DFT results

## hexagonal-diamond Ge (P63/mmc)
PBEsol results
second-order elastic constant C44: 37.07 GPa
ν_H: 0.218
Vickers hardness predicted by an empirical model: 6.969 GPa
polycrystalline longitudinal elastic wave velocity v_l: 4.937 km s⁻¹
transverse acoustic velocity v_T in polycrystalline form: 2.964 km s⁻¹
θ_D from the mean sound velocity: 343.5 K
measured: Ge (Fd-3m): Poisson's ratio 0.28, Knoop hardness 7.65 GPa, longitudinal speed of sound 5.41 km/s, Debye temperature 366 K (calorimetric, low-temperature limit); Ge (cubic, Fd-3m): transverse speed of sound 3.2 km/s